At the hybrid DFT (HSE06) level, ordered Hg0.5Zn0.5Te (space group P-4m2) shows a lattice constant a of 4.484 Å, a lattice constant c of 12.76 Å, a density of 6.746 g/cm³ and a mean distance to the nearest neighbour of 2.734 Å.

At the DFT (r2SCAN) level, YGaCO (space group R-3m) shows a lattice constant a of 3.475 Å, a lattice constant c of 31.32 Å, a density of 5.677 g/cm³, a mean distance to the nearest neighbour of 2.092 Å, a shortest distance from O to its first shell of neighbours of 1.922 Å and a longest distance from O to its first shell of neighbours of 1.922 Å.

According to DFT (PBEsol), Ti2Cd (space group C2/m) has a lattice constant a of 3.984 Å, a lattice constant b of 4.009 Å, a lattice constant c of 6.902 Å, a density of 6.549 g/cm³, a mean distance to the nearest neighbour of 2.802 Å and a mean distance from Cd to its 4 nearest neighbours of 2.826 Å.

At the DFT (r2SCAN) level, Rb2ZrCl2Br4 (space group C2/m) shows a lattice constant a of 12.58 Å, a lattice constant b of 7.544 Å, a lattice constant c of 6.252 Å, a density of 3.674 g/cm³, a mean distance to the nearest neighbour of 2.755 Å and a β of the conventional cell of 96.24 °.

According to hybrid DFT (HSE06), InAl3PSb3 (space group R3m) has a lattice constant a of 4.317 Å, a lattice constant c of 42.17 Å, a density of 4.333 g/cm³, a mean distance to the nearest neighbour of 2.577 Å, a shortest distance from P to its first shell of neighbours of 2.365 Å and a longest distance from P to its first shell of neighbours of 2.615 Å.

At the DFT (r2SCAN) level, MgScCuZn (space group F-43m) shows a lattice constant a of 6.438 Å, a density of 4.933 g/cm³ and a mean distance to the nearest neighbour of 2.788 Å.

According to DFT (PBEsol), SrMnIrP2 (space group I-4m2) has a lattice constant a of 3.931 Å, a lattice constant c of 11.14 Å, a density of 7.654 g/cm³ and a mean distance to the nearest neighbour of 2.467 Å.

At the r2SCAN+D3(BJ) level, LuGaTe3 (space group Cmc21) shows a lattice constant a of 4.217 Å, a lattice constant b of 22.30 Å, a lattice constant c of 6.999 Å, a density of 6.332 g/cm³, a mean distance to the nearest neighbour of 2.689 Å and a mean distance from Lu to its 6 nearest neighbours of 3.006 Å.

According to hybrid DFT (HSE06), Cd2MnS3 (space group P63mc) (remark: not the ground state) has a lattice constant a of 4.124 Å, a lattice constant c of 20.01 Å, a density of 4.237 g/cm³, a mean distance to the nearest neighbour of 2.497 Å, a shortest distance from Cd to its first shell of neighbours of 2.536 Å and a longest distance from Cd to its first shell of neighbours of 2.552 Å.

As measured, Nb2Al (P42/mnm) has a density of 6.895 g/cm³ (X-ray). At the DFT (r2SCAN) level, Nb2Al (space group I4/mcm) shows a lattice constant a of 6.336 Å, a lattice constant c of 5.194 Å, a density of 6.779 g/cm³ and a mean distance to the nearest neighbour of 2.682 Å.

According to HSE06+D3, IBrCl2 (space group P-1) has a lattice constant a of 5.617 Å, a lattice constant b of 6.031 Å, a lattice constant c of 8.822 Å, a density of 3.264 g/cm³, a mean distance to the nearest neighbour of 2.476 Å and a shortest distance from Br to its first shell of neighbours of 2.497 Å.

In the lab, MoAs2 (C2/m) shows a = 9.07, b = 3.3, c = 7.73 Å (powder, X-ray diffraction, on the paper's own axes). According to DFT (r2SCAN), MoAs2 (space group C2/m) has a lattice constant a of 9.073 Å, a lattice constant b of 3.327 Å, a lattice constant c of 7.742 Å, a density of 8.013 g/cm³, a mean distance to the nearest neighbour of 2.545 Å and a β of the conventional cell of 119.3 °.

According to DFT (PBEsol), FeN2 (space group Pnnm) has a lattice constant a of 3.823 Å, a lattice constant b of 4.565 Å, a lattice constant c of 2.527 Å, a density of 6.314 g/cm³ and a mean distance to the nearest neighbour of 1.522 Å.

According to DFT (r2SCAN), ordered NiSn1.25Ge0.75 (space group P-43m) has a lattice constant a of 6.036 Å, a density of 7.902 g/cm³, a mean distance to the nearest neighbour of 2.599 Å, a shortest distance from Sn to its first shell of neighbours of 2.568 Å and a longest distance from Sn to its first shell of neighbours of 2.659 Å.

At the DFT (r2SCAN) level, Mg2Y (space group Fd-3m) shows a lattice constant a of 8.551 Å, a density of 2.922 g/cm³ and a mean distance to the nearest neighbour of 3.197 Å.

At the hybrid DFT (HSE06) level, Be2ZnCdSe4 (space group I-4) shows a lattice constant a of 5.583 Å, a lattice constant c of 10.78 Å, a density of 5.057 g/cm³ and a mean distance to the nearest neighbour of 2.322 Å.

At the DFT (PBEsol) level, Ba2ZrSnO6 (space group I4/m) shows a lattice constant a of 5.866 Å, a lattice constant c of 8.297 Å, a density of 6.753 g/cm³ and a mean distance to the nearest neighbour of 2.241 Å.

At the DFT (r2SCAN) level, In5GaAl2O12 (space group P1) (+2% (100) biaxial strain) shows a lattice constant a of 5.975 Å, a lattice constant b of 6.240 Å, a lattice constant c of 6.271 Å, a density of 6.324 g/cm³, a mean distance to the nearest neighbour of 1.973 Å and a shortest distance from O to its first shell of neighbours of 1.883 Å.

According to DFT (r2SCAN), RbScSe2 (space group R-3m) has a lattice constant a of 4.020 Å, a lattice constant c of 23.65 Å, a density of 4.339 g/cm³, a mean distance to the nearest neighbour of 2.909 Å and a mean distance from Se to its 3 nearest neighbours of 2.748 Å.

At the DFT (r2SCAN) level, GaAl3N4 (space group C2/m) (-1% biaxial strain in the (001) plane) shows a lattice constant a of 9.484 Å, a lattice constant b of 2.859 Å, a lattice constant c of 5.027 Å, a density of 5.106 g/cm³, a mean distance to the nearest neighbour of 2.011 Å and a shortest distance from Ga to its first shell of neighbours of 2.057 Å.

At the hybrid DFT (HSE06) level, ordered PbSe0.25Te0.75 (space group P4/mmm) (-1.5% (110) biaxial strain) shows a lattice constant a of 4.523 Å, a lattice constant c of 12.69 Å, a density of 8.256 g/cm³, a mean distance to the nearest neighbour of 3.130 Å, a shortest distance from Pb to its first shell of neighbours of 3.070 Å and a longest distance from Pb to its first shell of neighbours of 3.275 Å.

According to DFT (r2SCAN), CsMgAgTe2 (space group I-4m2) has a lattice constant a of 4.606 Å, a lattice constant c of 16.01 Å, a density of 5.087 g/cm³ and a mean distance to the nearest neighbour of 3.087 Å.

According to DFT (r2SCAN), VGaRu2 (space group P4/mmm) has a lattice constant a of 4.198 Å, a lattice constant c of 3.030 Å, a density of 10.04 g/cm³ and a mean distance to the nearest neighbour of 2.589 Å.

According to DFT (r2SCAN), La4Mg3Ga (space group R-3m) has a lattice constant a of 5.535 Å, a lattice constant c of 27.20 Å, a density of 4.820 g/cm³, a mean distance to the nearest neighbour of 3.310 Å, a shortest distance from Mg to its first shell of neighbours of 3.299 Å and a longest distance from Mg to its first shell of neighbours of 4.014 Å.